DFT results

According to DFT-HSE06, monoclinic Ti$_2$Mo$_5$ (#12) has a heat of formation of -0.12 eV atom⁻¹. According to DFT-HSE06, LaCoGe (P4/nmm) (spins alternating (110) planes) has a magnetic moment of 0.00 μB/atom. At the r2SCAN+rVV10 level, rhombohedral MgCdScN (#160) (remark: doubtful: it includes the strain energy of another functional's geometry) shows a total energy with respect to the P2/m-ordered phase of -167.8 meV/atom. At the DFT-PBEsol level, AuFeClBr3 (P1) (remark: doubtful) shows a m$_e$* of 6.66 m₀. According to r2SCAN+rVV10, Sn2Te3 (R-3m) (+3.6% biaxial strain in the (0001) plane, other dimensions held) has a mean nearest-neighbour distance of 3.037 Å, a minimum first-shell coordination distance d$_{min}$ of Sn of 3.002 Å and a longest Sn–neighbour distance in the first coordination sphere of 3.179 Å. At the DFT-r2SCAN level, ZrTi7N4 (Amm2) (+0.8% uniaxial strain along [100]) shows a V/N of 12.9 Å^3/atom. According to DFT-PBEsol, rhombohedral LiBi (#166) (remark: doubtful) has an energy relative to the P4/mmm phase of 45.91 meV/atom. According to DFT-r2SCAN, tetragonal Sr$_4$Ir$_4$Ga$_2$SiGe (#107) (-1.2% [100] uniaxial strain) has a V/N of 23.3 Å^3/atom. At the DFT-r2SCAN level, hexagonal YPdGa (#189) ((0001)-plane biaxial strain: -0.8%) shows a lattice strain perpendicular to the (0001) planes of 0.898 %. At the rVV10 level, triclinic C$_{12}$H$_{24}$N$_2$Te$_2$ (#2) shows a V/N of 9.8 Å^3/atom. At the DFT-r2SCAN level, Ni7Cd (Fm-3m) shows a density of states N(E) averaged over approximately E$_F$ ± 0.2 eV of 1.035 states/eV per atom, a spin polarization near E$_F$ of -71.00 % and a largest single-site spin moment (m$_{max}$) of 0.764 Bohr magnetons. According to PET-OMat-S (machine-learned potential), orthorhombic AuCu$_5$ (#59) (-1.5% [001] uniaxial strain) has a V/N of 12.8 Å^3/atom. According to DFT-HSE06, CdGa4As4Se (R3m) has a computed direct gap E$_g$,dir of 1.187 eV. At the BEEF-vdW level, rhombohedral CoCr$_2$SnO$_6$ (#146) (keeping the MnCr$_2$SnO$_6$ lattice) shows a largest single-site spin moment (m$_{max}$) of 2.850 Bohr magnetons. At the DFT-PBEsol level, tetragonal EuAg$_2$Si$_2$ (#139) ((110)-plane biaxial strain: -0.8%) shows a density of states N(E) averaged over approximately E$_F$ ± 0.2 eV of 1.353 states/eV per atom, a spin polarization near E$_F$ of 79.78 %, a largest single-site spin moment (m$_{max}$) of 6.453 Bohr magnetons, a strain energy per atom of 1.253 meV/atom and a ⟨σ$_∥$⟩ (tension positive) of -1.362 GPa. According to SevenNet-l3i5+D3(BJ) (machine-learned potential), rhombohedral In$_6$GaP$_7$ (#146) has an elastic constant C$_{44}$ of 32.41 GPa, a polycrystalline Poisson's ratio ν (Hill average) of 0.262, a theoretical Vickers hardness (H$_v$, empirical model) of 5.312 GPa, a polycrystalline longitudinal elastic wave velocity v$_l$ of 4.825 km/s, a v$_t$ (polycrystal) of 2.742 km/s and a Debye temperature Θ$_D$ from the average sound velocity of 311.5 K. At the PET-MAD-S 1.6 (machine-learned potential) level, WTi2Ge2Si4 (C2/m) shows a heat of formation of -0.25 eV atom⁻¹. In experiments on CeS (Fm-3m), the bulk modulus is 82 GPa. According to WC, cubic CeS (#225) has a K$_0$ of 97 GPa. At the r2SCAN+rVV10 level, HfTi2Se6 (C2/m) shows a V/N of 23.2 Å^3/atom. According to non-SCC DFTB (tight binding), beta-cristobalite SiO2 (I-42d) (+1.2% biaxial strain in the (100) plane) has a strain energy per atom of 1.491 meV/atom and a ⟨σ$_∥$⟩ (tension positive) of 1.400 GPa. According to DFT-HSE06, hexagonal Y$_2$O$_3$ (#164) (-3.6% [1$\bar{1}$00] uniaxial strain, lateral dimensions fixed) has a mean nearest-neighbour distance of 2.221 Å, a minimum first-shell coordination distance d$_{min}$ of Y of 2.158 Å and a longest Y–neighbour distance in the first coordination sphere of 2.549 Å. At the optPBE-vdW level, TaAu6Ag (C2/m) shows a heat of formation of -0.02 eV atom⁻¹. According to DFT-PBEsol, rhombohedral Hg$_3$CdS$_2$Se$_2$ (#166) (keeping the Pb$_3$CdS$_2$Se$_2$ lattice) has a density of states N(E) averaged over approximately E$_F$ ± 0.2 eV of 0.536 states/eV per atom. At the HISS level, orthorhombic Ti$_3$Sn (#63) shows a density of states N(E) averaged over approximately E$_F$ ± 0.2 eV of 0.596 states/eV per atom.